formula & space group & case & experiment & method & remark & result \\
\hline
zinc indium selenide & I-4 & +1% biaxial strain in the (001) plane & unstrained ZnIn2Se4 (I-4): volume 26.60 Å³/atom (diffraction) & PBEsol & - & V/N 27.3 Å³ per atom \\
H3MnNa & Pm-3m & - & - & MS2 & not the ground state & highest spin moment of any atom 3.981 μ_B \\
rock-salt NaF & Fm-3m & at 3 GPa & NaF (Fm-3m) at ambient pressure: volume 12.44 Å³/atom (303 K, diffraction) & r2SCAN & - & V/N 11.4 Å³ per atom \\
Ag2AlGaTe4 & I-4 & - & - & PBEsol+D3(BJ) & - & formation energy per atom -0.17 eV atom⁻¹ \\
B2 RuTi & - & - & - & AM05 & - & C44 95.30 GPa; Poisson's ratio from the Hill-averaged bulk and shear moduli 0.285; isotropic aggregate VP 6.707 km s⁻¹; polycrystalline transverse sound velocity 3.679 km s⁻¹; elastic-constant Debye temperature TD 505.8 K \\
Ba2TiRuO6 & Fm-3m & started as I4/m & - & PBE & - & N(EF) 0.234 states/eV per atom; E − E(Fm-3m) 0.00 meV per atom \\
AlAsInP & P3m1 & +1% biaxial strain in the (0001) plane & - & GFN1-xTB (tight binding) & - & wavenumber of the lowest-lying optical phonon at the Brillouin zone centre (negative if imaginary) 21.81 1/cm \\
CoFeMnPd & P4mm & - & - & RPBE & - & calculated electronic band gap 0.00 eV \\
tetragonal stannous oxide & - & - & volume 17.46 Å³/atom (diffraction) & vdW-DF & doubtful: it relaxed to a cell whose proportions differ from the given one's by over 8% & V/N 21.5 Å³ per atom \\
ordered Hf0.25Zr0.75O2 & Cmmm & - & - & r2SCAN & - & calculated electronic band gap 3.94 eV \\
Mg3Si2GeP6 & P31m & - & - & MACE-MPA-0 (machine-learned potential) & - & formation energy per atom -0.26 eV atom⁻¹ \\
Mo4SSe5Te2 & P3m1 & P3m1 order with 15% unlike pairs & - & PBE0@PBE & - & calculated lowest direct bandgap 1.840 eV \\
CdSnO3 & Pnma & +2.25% uniaxial strain along [010], other dimensions held & unstrained CdSnO3 (Pnma): band gap 3.0 eV (powder) & HSE06@PBE & - & calculated lowest direct bandgap 2.300 eV \\
Zn3Se2Te & P-3m1 & - & - & PET-OMat-S (machine-learned potential) & - & formation energy per atom -0.32 eV atom⁻¹ \\
InScTe3 & Cc & - & - & MACE-MPA-0 (machine-learned potential) & doubtful: it relaxed to a cell whose proportions differ from the given one's by over 8% & formation energy per atom -0.73 eV atom⁻¹ \\
AlV3O6 & R3 & +2.4% uniaxial strain along [0001], other dimensions held & - & PBE & - & density of states N(E) averaged over approximately EF ± 0.2 eV 0.685 states/eV per atom; spin polarization P close to the Fermi level 99.91 %; highest spin moment of any atom 1.871 μ_B; stress along the uniaxial loading direction (positive for tension) 7.666 GPa \\
cubic KTO & - & -1.5% uniaxial strain along [111] & - & PBE & doubtful & wavenumber of the lowest-lying optical phonon at the Brillouin zone centre (negative if imaginary) -38.78 1/cm \\
BSi2Ta & P3m1 & - & - & PBEsol & - & V/N 13.6 Å³ per atom \\
AlGa3InP5 & Imm2 & - & - & PBEsol & doubtful: it includes the strain energy of another functional's geometry & formation energy per atom -0.38 eV atom⁻¹ \\
CdF4Sr & P4/mmm & - & - & HSE06@PBE & - & calculated electronic band gap 5.97 eV \\
LuGaO3 & P63cm & - & - & SevenNet-l3i5 (machine-learned potential) & - & Hill shear modulus 78.80 GPa; VRH-averaged elastic modulus E 204.8 GPa; C11 239.1 GPa; C12 110.9 GPa; C13 137.2 GPa; C33 306.3 GPa \\
Pb5S2Se2Te & R-3m & - & - & PW91 & doubtful & hole effective mass (harmonic mean over directions) 0.114 m_e \\
lead(II) chloride & - & free-standing 2D crystal, +3% biaxial strain in its plane & - & PBEsol & - & E_vac − E_CBM 4.32 eV \\
Cr2Ge6Mo & C222 & - & - & PBE & doubtful: the gap is so narrow that the bands may be crossed or inverted & calculated electronic band gap 0.04 eV \\
Ta2Nb3C5 & R-3m & - & - & LDA & - & density of states N(E) averaged over approximately EF ± 0.2 eV 0.372 states/eV per atom \\
O4TiV & I-4m2 & +3.6% biaxial strain in the (001) plane & - & PBE & - & density of states N(E) averaged over approximately EF ± 0.2 eV 0.603 states/eV per atom; spin polarization P close to the Fermi level 94.92 %; highest spin moment of any atom 0.964 μ_B; strain energy 24.48 meV per atom; average in-plane stress (tensile positive) 9.733 GPa \\
ordered Zr0.5Ti0.5O2 & Pmn21 & +2% uniaxial strain along [100] & - & rigid-ion Morse (force field) & - & V/N 19.5 Å³ per atom \\
WC-type molybdenum mononitride & P-6m2 & +3% biaxial strain in the (0001) plane, other dimensions held & - & PBE & without LO-TO splitting & maximum zone-center phonon frequency (no LO-TO splitting) 430 1/cm \\
AsIn5NP3 & P1 & Cm order & - & GFN1-xTB (tight binding) & - & V/N 24.6 Å³ per atom \\
CuGaS6Ti2 & P4/mmm & - & - & HSE03 & - & calculated electronic band gap 0.00 eV \\
Pt5Te4 & P21/c & on the lattice of Pt5Se4 & - & PBEsol & - & density of states N(E) averaged over approximately EF ± 0.4 eV 0.305 states/eV per atom \\
NbVS2Se2 & - & sheet & - & PBEsol & doubtful & magnetic moment 0.11 μB per atom \\